Crystal, Space group, Case, Functional, Result, measured
NaGeB3O7, Pna21, neutral Ge vacancy, r²SCAN, change in net spin moment caused by a single vacancy 0.00 μB, -
VO2Cl, P4/n, -, r2SCAN+rVV10, heat of formation -2.13 eV/atom, VO2Cl (phase not stated): formation enthalpy -2.012 eV/atom (298 K)
Ti3Si2N6, R-3m, partner: Au(111), r2SCAN+rVV10, DFT (r2SCAN+rVV10) work of adhesion to the gold (111) surface 0.63 J/m2; wetting ratio Wad/2γ with Au(111) (r²SCAN+rVV10) 0.26; Au(111) interface energy σ_int from r2SCAN+rVV10 0.80 J/m2, -
Mg8MoSn7Sb16, P-4, -, HSE06, calculated band-gap energy 0.86 eV, -
Lu5MgSc5SiO18, Cm, (010) surface, r²SCAN, specific surface energy 1.38 J/m2, -
TaW2Pd, P4/nmm, -, r²SCAN, shear modulus 118 GPa; tensile modulus 307 GPa, -
Zr3Pb2C2, R-3m, -, r2SCAN+rVV10, shear modulus 70 GPa; tensile modulus 175 GPa, -
Gd4SiO4(AsO4)3, P-4m2, -, r²SCAN, bulk elastic modulus 135 GPa, -
RbLuO2, P63/mmc, -, r²SCAN, V/N 16.2 Å^3/atom, RbLuO2 (R-3m): volume 15.98 Å³/atom (diffraction)
Mg2Ni3Pt, R-3m, (11-26) surface, r²SCAN, specific surface energy 1.81 J/m2, -
TlAlTeO6, P321, -, HSE06, calculated band-gap energy 2.76 eV, -
BaSnTeSe, P4/nmm, -, optB86b-vdW, magnetic moment 0.00 Bohr magnetons per atom, -